First-principles data

According to DFT (PBEsol), ErPdSb in F-43m has a bulk modulus K of 103 GPa.
In experiments on NaF (Fm-3m), the bulk modulus is 46.5 GPa (NaCl structure, 298 K, adiabatic). At the PBE+D3 level, B1 sodium fluoride shows a bulk modulus K of 50 GPa.
In the lab, Ge3N4 (Fd-3m) shows a bulk modulus of 295 GPa (γ, spinel, equation of state). At the revTPSS level, gamma-germanium nitride shows a bulk modulus K of 234 GPa.
Measurements on BiCuOSe (P4/nmm) find a bulk modulus of 83 GPa (powder, synchrotron XRD in diamond anvil cell). At the B3LYP level, BiCuOSe in P4/nmm shows a bulk modulus K of 74 GPa.
As measured, KTaO3 (Pm-3m) has a bulk modulus of 230 GPa. At the r2SCAN+rVV10 level, cubic potassium tantalate shows a bulk modulus K of 214 GPa.
When Ti3GeC2 (P63/mmc) is measured, the bulk modulus is 197 GPa (powder, diamond-anvil X-ray diffraction). According to DFT (PBEsol), Ti3GeC2 MAX phase has a bulk modulus K of 190 GPa.
Experiment gives BaMgF4 (Cmc21) a bulk modulus of 60.65 GPa (orthorhombic, 293 K, adiabatic, Hill average of measured single-crystal constants, ultrasonic pulse). At the PET-OMAD, Reuss's bound at 300 K, on a structure that the potential relaxed and DFT didn't level, BaMgF4 (barium magnesium fluoride) in No. 36 shows a bulk modulus K of 54 GPa.
In experiments on CuMnO2 (C2/m), the bulk modulus is 116 GPa (monoclinic distorted delafossite, powder, synchrotron XRD in diamond anvil cell). At the LDA, Reuss's bound, as under hydrostatic pressure level, CuMnO2 in C2/m shows a bulk modulus K of 194 GPa.
In experiments on ZnWO4 (P2/c), the bulk modulus is 145 GPa (wolframite, powder, high-pressure x-ray diffraction). At the PBE+U, Reuss's bound, as under hydrostatic pressure level, wolframite-type zinc tungstate shows a bulk modulus K of 129 GPa.
In experiments on CrN (Fm-3m), the bulk modulus is 257 GPa (powder, 300 K, synchrotron X-ray diffraction in a large-volume press). According to PBE0, rock-salt chromium nitride in No. 225 has a bulk modulus K of 278 GPa.
Experimentally, Al2 Ca3 O12 Si3 (Ia-3d) has a bulk modulus of 166.6 GPa (grossular garnet, 300 K, isothermal). According to SCAN, Al2 Ca3 O12 Si3 in No. 230 has a bulk modulus K of 174 GPa.
When CoSi (P213) is measured, the bulk modulus is 207 GPa. At the optB88-vdW level, B20 CoSi in P213 shows a bulk modulus K of 209 GPa.
As measured, RhSb3 (Im-3) has a bulk modulus of 95 GPa (skutterudite). At the optB86b-vdW level, skutterudite rhodium triantimonide shows a bulk modulus K of 93 GPa.
Experimentally, CaCO3 (R-3c) has a bulk modulus of 73 GPa (calcite, 298 K, adiabatic, polycrystalline average). According to DFT (PBE), calcite calcium carbonate in No. 167 has a bulk modulus K of 74 GPa.
At the PBE+D3 level, zirconium tin carbide MAX phase shows a bulk modulus K of 139 GPa.
When CdF2 (Fm-3m) is measured, the bulk modulus is 106 GPa. At the OFR2 level, fluorite CdF2 in Fm-3m shows a bulk modulus K of 112 GPa.
At the r2SCAN+rVV10 level, jadarite NaLiHSiB3O8 shows a bulk modulus K of 61 GPa.
Experimentally, BaTiO3 (Pm-3m) has a bulk modulus of 200 GPa (cubic perovskite). According to rev-vdW-DF2, cubic barium titanate has a bulk modulus K of 172 GPa.
Measurements on LiCoO2 (R-3m) find a bulk modulus of 149 GPa. At the DFT (PBEsol) level, O3-lithium cobalt oxide shows a bulk modulus K of 158 GPa.
Experimentally, MnWO4 (P2/c) has a bulk modulus of 131 GPa (single crystal, high-pressure single-crystal diffraction of Macavei and Schulz). According to r2SCAN+U, under hydrostatic pressure, hübnerite (manganese tungstate) has a bulk modulus K of 138 GPa.
According to BEEF-vdW, γ'-MoC in P63/mmc has a bulk modulus K of 327 GPa.
In the lab, EuB6 (Pm-3m) shows a bulk modulus of 141 GPa. At the PBE0 level, EuB6 in Pm-3m shows a bulk modulus K of 155 GPa.
When CsPb2Br5 (I4/mcm) is measured, the bulk modulus is 11.5 GPa (tetragonal layered, high-pressure diffraction). According to r2SCAN0, Reuss's bound, as under hydrostatic pressure, tetragonal CsPb2Br5 in I4/mcm has a bulk modulus K of 12 GPa.
Measurements on ZnSe (F-43m) find a bulk modulus of 62.4 GPa (zincblende). According to RPA, zinc-blende ZnSe (at the r²SCAN equilibrium geometry) has a bulk modulus K of 69 GPa.
In the lab, Os (P63/mmc) shows a bulk modulus of 412 GPa. At the DFT-LDA level, Os in P63/mmc shows a bulk modulus K of 451 GPa.
Experimentally, CeO2 (Fm-3m) has a bulk modulus of 202 GPa (cubic fluorite, high-pressure powder XRD). According to vdW-DF3-opt2, cubic ceria has a bulk modulus K of 183 GPa.
According to vdW-DF3-opt2, CaPtO3 in Cmcm has a bulk modulus K of 162 GPa.
In the lab, NiSO4·H2O (C2/c) shows a bulk modulus of 60 GPa (monoclinic kieserite type (alpha), high-pressure crystallography). According to r2SCAN+U, Reuss's bound, as under hydrostatic pressure, NiSO4·H2O in C2/c has a bulk modulus K of 63 GPa.
When Ga2O3 (C2/m) is measured, the bulk modulus is 185 GPa (β, single crystal). According to r2SCAN+D3, monoclinic gallium oxide has a bulk modulus K of 185 GPa.
In experiments on B6O (R-3m), the bulk modulus is 221 GPa (ceramic, 298 K, with <1% B2O3, extrapolated to zero porosity). At the r2SCAN+D3 level, alpha-boron suboxide shows a bulk modulus K of 240 GPa.
In the lab, C (Fd-3m) shows a bulk modulus of 443 GPa (diamond, polycrystal, CVD diamond). According to rev-vdW-DF2, cubic diamond (carbon) has a bulk modulus K of 438 GPa.
According to PBEsol, Reuss's bound at 300 K, on the crystal relaxed again in that, MnP-type chromium arsenide has a bulk modulus K of 113 GPa.